{"formula": "Ru4Si3(001) [Pnma] on a Pd7Se4(110) [P2_12_12] substrate", "xc": "r2SCAN+rVV10", "shortest distance across [Å]": 2.30}
{"formula": "NiCl2(0001) [R-3m]/Al2O3(0001) [R-3c] interface", "xc": "r2SCAN+rVV10 with HSE06 band edges", "valence offset (film less substrate) [eV]": -1.10, "conduction offset (film less substrate) [eV]": -5.06}
{"formula": "magnesium zirconate (MgZrO3)", "sg": "R3c, rhombohedral", "xc": "r²SCAN", "volume [Å³/atom]": 11}
{"formula": "chalcopyrite CdSiAs2", "sg": "I-42d", "measured": "band gap 1.51 eV (chalcopyrite), band gap 1.55 eV", "xc": "HSE06", "theoretical least direct gap [eV]": 1.43, "theoretical band gap with spin-orbit coupling [eV]": 1.39}
{"formula": "single-layer antimonene contacted by Mg(0001)", "xc": "r2SCAN+rVV10 with HSE06 band edges", "remark": "this method failed a lab check: a barrier's change between two contacts, against spectra", "electron barrier [eV]": 0.684, "hole barrier [eV]": 0.785}
{"formula": "ZrNi3(10-11) [P6_3/mmc] on a BAs(110) [F-43m] substrate", "xc": "r2SCAN+rVV10", "remark": "this method failed a lab check: work of separation", "work of separation [J/m²]": 3.57}
{"formula": "P63/m Si3N4(0001) on Fm-3m Li2Se(111), fit 2", "xc": "r2SCAN+rVV10 with HSE06 band edges", "valence offset (film less substrate) [eV]": 0.0769, "conduction offset (film less substrate) [eV]": 2.19}
{"formula": "V3Sn(110) [Pm-3n] on a W(110) [Im-3m] substrate, coincidence cell 3", "xc": "r2SCAN+rVV10", "work of separation [J/m²]": 5.96, "shortest distance across [Å]": 2.48, "contact potential [eV]": -1.19}
{"formula": "K/CdZnTe2(110)", "xc": "r2SCAN with HSE06 band edges", "remark": "this method failed a lab check: a barrier's change between two contacts on one III–V crystal; this method failed a lab check: a barrier's change between two nitrides or other such compounds on Si or Ge", "electron barrier [eV]": 0.0587, "hole barrier [eV]": 1.42}
{"formula": "Ge/Si0.21875Ge0.78125 heterojunction grown on Si0.03Ge0.97(001)", "xc": "HSE06 + spin-orbit coupling", "electron barrier from the first layer into the second [eV]": -0.0307, "hole barrier from the first layer into the second [eV]": 0.148, "theoretical first layer's gap [eV]": 0.715, "theoretical second layer's gap [eV]": 0.832}
{"formula": "PdCu3(111) [Pm-3m] on a Cu(111) [Fm-3m] substrate", "xc": "r2SCAN+rVV10", "work of separation [J/m²]": 3.75, "shortest distance across [Å]": 2.52, "contact potential [eV]": 0.0419}
{"formula": "Ti4N5", "sg": "I4/m, tetragonal", "xc": "r²SCAN", "density [g/cm³]": 4.74, "energy above competing phases [meV/atom]": 43, "cohesive energy [eV/atom]": 6.47, "states at Fermi level [per eV per atom]": 0.22}
{"formula": "AuBr(001) [P4_2/ncm] on a NaF(100) [Fm-3m] substrate", "xc": "r2SCAN+rVV10", "work of separation [J/m²]": 0.186, "shortest distance across [Å]": 3.12, "interface dipole [eV]": 0.320}
{"formula": "CuAu3(110) [Pm-3m]/ZnSe(110) [F-43m] interface", "xc": "r2SCAN+rVV10 with HSE06 band edges", "remark": "this method failed a lab check: a barrier's change between two metals on one substrate", "electron barrier [eV]": 1.08, "hole barrier [eV]": 1.26}
{"formula": "Ag(111) on a TaN-terminated tungsten carbide-type TaN(10−11) substrate", "xc": "r2SCAN+rVV10", "work of separation [J/m²]": 1.96, "work of adhesion (at most twice the metal's surface energy) [J/m²]": 1.96, "contact angle [degrees]": 54.4, "spacing [Å]": 2.46}
{"formula": "Fm-3m Au(110) on Pnma BaCu2Se2(101)", "xc": "r2SCAN+rVV10", "shortest distance across [Å]": 2.56, "interface dipole [eV]": 0.529}
{"formula": "WRh", "sg": "Pmma, orthorhombic", "xc": "r²SCAN", "work of adhesion to MgO(001) by r2SCAN [J/m²]": 0.47, "energy of the interface with MgO(001) by r2SCAN [J/m²]": 3.00, "wetting ratio with MgO(001) by r2SCAN": 0.10}
{"formula": "P213 CoSi(110) on Fd-3m La2Zr2O7(110)", "xc": "r2SCAN+rVV10", "remark": "this method failed a lab check: work of separation", "work of separation [J/m²]": 1.00}
{"formula": "Ga2AsP(112) [P-4m2] [zincblende (110)] on a MgGeN2(010) [Pna2_1] substrate", "xc": "r2SCAN+rVV10", "work of separation [J/m²]": 1.35, "shortest distance across [Å]": 1.73, "interface dipole [eV]": 0.638}
{"formula": "La solute in Ni at 600 K", "xc": "r²SCAN", "free energy of segregation to grain boundaries [eV]": -2.29, "segregation energy at the deepest site [eV]": -2.54, "volume added per dissolved atom [Å³]": 16.3}
{"formula": "amorphous SiO2/HfO2 with an oxide layer of 75% W and 25% Ti", "xc": "r²SCAN", "remark": "a learned potential made the glass", "added thickness [Å]": 3.91, "energy per cation from its crystalline oxide [eV]": 0.129}
{"formula": "Rh(111) [Fm-3m] on a Cu2GeTe3(101) [Imm2] substrate", "xc": "r2SCAN+rVV10", "work of separation [J/m²]": 2.50, "shortest distance across [Å]": 2.36, "contact potential [eV]": 0.541}
{"formula": "Pd(001) on an YF3(010) substrate", "xc": "r2SCAN+rVV10", "spacing [Å]": 2.22}
{"formula": "Er/GaP(001)", "xc": "r²SCAN", "interface energy [J/m²]": -3.62}